Task: estimate the DFT (PBE) result for WNbS<sub>3</sub>Se (P3m1).
Answer: electronic DOS in a window of about ±0.2 eV centered on the Fermi energy 0.456 states/eV per atom

Q: What does DFT (PBEsol) give for InGaAlSb<sub>3</sub> (Imm2) (under biaxial strain of +2% in the (100) plane, other dimensions fixed) (remark: without LO-TO splitting)?
A: The ω<sub>max</sub>(Γ) is 304 cm⁻¹.

Q: What does DFT (PBE) give for a sheet of HfSn3Se6S2 (-1.5% biaxial strain in its plane) (remark: doubtful: the gap is so narrow that the bands may be inverted)?
A: The hole effective mass (harmonic mean over directions) is 0.391 m_e.

Q: What does DFT (PBEsol) give for Zr<sub>8</sub>Mo<sub>4</sub>CN<sub>3</sub> (P-3m1) (pressure: 8 GPa)?
A: The volume is 15.0 Å³ per atom.

Q: What does DFT (PBEsol) give for Co2Ni3Cu3 (P4mm) (+1% biaxial strain in the (110) plane)?
A: The calculated bandgap is 0.00 eV.

As measured, WSSe (R3m) has an optical gap of 1.84 eV (film, 1 layer, photoluminescence band centre).
Task: estimate the GW (G0W0 from PBE) result for WSSe (R3m) (pressure: 2 GPa).
Answer: calculated bandgap 1.04 eV

Task: estimate the LAK result for CsCl-type NdCd (+1% isotropic strain within the (110) plane).
Answer: volume 33.5 Å³ per atom

Experimentally, NaI (phase not stated) has a band gap of 5.9 eV (Tl-activated, approximate).
Task: estimate the PBEsol+D3(BJ) result for NaI (I4<sub>1</sub>/amd).
Answer: calculated bandgap 2.49 eV

In the lab, HfGeO4 (I41/a) shows a bulk modulus of 242 GPa (high-pressure angle-dispersive powder X-ray diffraction).
Task: estimate the MACE-MPA-0 (machine-learned potential) result for HfGeO<sub>4</sub> (I-4m2).
Answer: bulk modulus B 168 GPa

Experiment gives TiSi2 (Fddd) a bulk modulus of 148.9 GPa (single crystal, Hill average of Nakamura's measured elastic constants).
Task: estimate the MACE-MPA-0 (machine-learned potential) result for hexagonal C40 TiSi<sub>2</sub>.
Answer: bulk modulus B 169 GPa

Task: estimate the DFT (PBE) result for HfMoS5 (I4mm).
Answer: lowest ω<sub>opt</sub>(Γ) (< 0 if imaginary) -48.79 cm⁻¹

Task: estimate the SevenNet-l3i5+D3(BJ) (machine-learned potential) result for ordered HfSn<sub>0.5</sub>Ge<sub>0.5</sub>O<sub>4</sub> (Immm) (remark: without LO-TO splitting).
Answer: ω<sub>max</sub>(Γ) 772 cm⁻¹

Task: estimate the SevenNet-l3i5 (machine-learned potential) result for Co<sub>3</sub>NiGeSi<sub>3</sub> (Pm) (remark: doubtful: it relaxed to a cell whose proportions differ from the given one's by over 8%).
Answer: volume 12.2 Å³ per atom

Q: What does DFT (PBE) give for CrTiNbN3 (P3m1) (remark: doubtful)?
A: The enthalpy of formation is -0.97 eV atom⁻¹.

When unstrained CaCO3 (Pnma) is measured, the volume is 11.35 Å³/atom (diffraction).
Task: estimate the PET-MAD-S 1.6 (machine-learned potential) result for CaCO<sub>3</sub> (Pnma) (+2% [001] uniaxial strain).
Answer: volume 12.5 Å³ per atom

Q: What does SevenNet-l3i5 (machine-learned potential) give for NiCu (Cmmm)?
A: The volume is 11.3 Å³ per atom.